DFT-PBE run on LiZrTa (P6₃/mmc, #194) finished: average volume per atom = 18.2 Å3/atom
DFT (LDA) run on WS2 (P-3m1) finished: average volume per atom = 17.0 Å3/atom; vs lab value: WS2 (R3m): volume 17.74 Å³/atom (diffraction)
PET-OMAD-S (machine-learned potential) run on InSbPAs (Pmm2, #25), biaxially strained by -0.75% in the (010) plane finished: average volume per atom = 22.0 Å3/atom
DFT-PBEsol run on In2GaAlN4 (P3m1) finished: average volume per atom = 13.2 Å3/atom
DFT-r2SCAN run on LaFeSi (P4/nmm, #129) finished: average volume per atom = 20.1 Å3/atom
PBE+U run on Sr₁₁Gd₃In₃As₁₂ (R3, #146) finished: average volume per atom = 28.9 Å3/atom
GFN1-xTB (tight binding) run on NbWMo₂S₈ (Imm2, #44), biaxially strained by +0.5% in the (010) plane (remark: doubtful: it relaxed to a cell whose proportions differ from the given one's by over 8%) finished: average volume per atom = 17.3 Å3/atom
DFT-PBE run on MgZnO2 (P3m1), +1.2% biaxial strain in the (0001) plane finished: average volume per atom = 12.4 Å3/atom
vdW-DF-cx run on Pb2GeSn (P-4m2) finished: average volume per atom = 35.9 Å3/atom
DFT-PBE run on ordered Mg₀.₅Cd₀.₅Te (I4̄2d, #122) finished: average volume per atom = 35.3 Å3/atom
DFT-PBE run on W₂MoN₃ (P3m1, #156), biaxially strained by -2% in the (0001) plane finished: average volume per atom = 11.6 Å3/atom
DFT-r2SCAN run on TiNi₂In (Fm3̄m, #225), biaxially strained by -0.75% in the (001) plane finished: average volume per atom = 13.9 Å3/atom